Compound & Space group & System & Method & Computed band gap [eV] & observed \\
\hline
ordered InP$_{0.6}$As$_{0.2}$Sb$_{0.2}$ & Cm & +2.25% isotropic strain within the (001) plane & HSE06 & 0.54 & - \\
Y$_{3}$GeTe$_{2}$ & P$\bar{3}$m1 & - & AM05 & 0.00 & - \\
BaAg$_{2}$SiTeS$_{2}$Se & Cm & - & HSE06 & 1.66 & - \\
Ga2S2Te & I41md & +3% uniaxial strain along [100] & WC & 1.89 & - \\
Sn$_{3}$PbCl$_{4}$I$_{4}$ & P1 & - & r²SCAN+rVV10 & 2.51 & - \\
MgIn$_{2}$Se$_{2}$Te$_{2}$ & C2 & - & LDA & 0.90 & - \\
yttrium scandium indium nitride YSc$_{2}$InN$_{4}$ & Pmm2 & - & HSE06 & 1.82 & - \\
Sr2MnSnO6 & I4/m & - & DD-r²SCANH & 2.36 & - \\
ordered Mg$_{0.2}$Hg$_{0.2}$Zn$_{0.6}$Te & R3m & - & rev-vdW-DF2 & 0.35 & - \\
GdVO4 & I41/amd & - & SOGGA & 2.90 & - \\
In4P2AsSb & P3m1 & - & HSE06 & 0.00 & - \\
In$_{3}$Ga$_{3}$P$_{5}$Bi & Cm & - & r2SCAN & 0.15 & - \\
barium silver titanium fluoride BaAg$_{2}$TiF$_{8}$ & P2/m & under 4 GPa pressure & TASK & 2.17 & - \\
Ga$_{2}$AlSbAs$_{2}$ & Cm & - & PBE0 & 1.95 & - \\
iridium cobalt nickel silicide IrCoNi2Si2 & #99 & lattice parameters set to IrPdNi2Si2 values & LDA & 0.00 & - \\
intermetallic RhCd & P2$_{1}$3 & lattice fixed to that of RhSn & r2SCAN & 0.00 & - \\
3C-AlN & - & +0.75% [111] uniaxial strain & WC & 3.20 & unstrained AlN (zincblende, F-43m): band gap 5.4 eV (indirect) \\
Ti$_{3}$C$_{2}$N & P$\bar{3}$m1 & +1.6% [1$\bar{1}$00] uniaxial strain & LDA & 0.00 & - \\
alpha-TeO2 & P41212 & - & r2SCAN & 3.43 & band gap 3.58 eV (powder, 295 K, diffuse reflectance) \\
Hf$_{2}$ZrS$_{2}$Se$_{4}$ & C2/m & -1% isotropic strain within the (001) plane & rVV10 & 0.42 & - \\
intermetallic Au$_{3}$Cu$_{5}$ & Cmmm & under 12 GPa pressure & WC & 0.00 & - \\
intermetallic Sc$_{2}$RuNi & P4/mmm & under 10 GPa pressure & WC & 0.00 & - \\
ordered YSc$_{0.5}$In$_{0.5}$N$_{2}$ & Pmmm & - & DD-r²SCANH & 1.83 & - \\
intermetallic ScAuAg & I4mm & +2% [110] uniaxial strain, lateral dimensions fixed & HSE06 & 0.00 & - \\
lithium niobium oxide LiNb$_{3}$O$_{8}$ & Cm & - & v2-sregTM & 2.49 & LiNb3O8 (P21/c): band gap 3.76 eV (powder, diffuse reflectance) \\
Ga$_{2}$AlSb$_{2}$As & Imm2 & - & r²SCAN+rVV10 & 0.95 & - \\
Cd$_{3}$S$_{2}$Te & I$\bar{4}$m2 & - & MS2 & 0.82 & - \\
BiGeTe$_{2}$ & R$\bar{3}$m & - & HSE06 & 0.00 & - \\
KRbH2I4 & I422 & - & HISS & 5.09 & - \\
magnesium aluminum nitride Mg$_{6}$Al$_{2}$N & Fm$\bar{3}$m & lattice fixed to that of Mg$_{6}$In$_{2}$N & rev-vdW-DF2 & 0.00 & - \\
tantalum hafnium vanadium nitride TaHfVN$_{3}$ & P$\bar{6}$ & - & LDA & 0.00 & - \\
ordered GaP$_{0.6}$As$_{0.4}$ & R3m & lattice fixed to that of In$_{5}$P$_{3}$As$_{2}$ & LDA & 0.00 & unstrained GaP0.6As0.4 (alloy, F-43m): band gap 2.1 eV (300 K) \\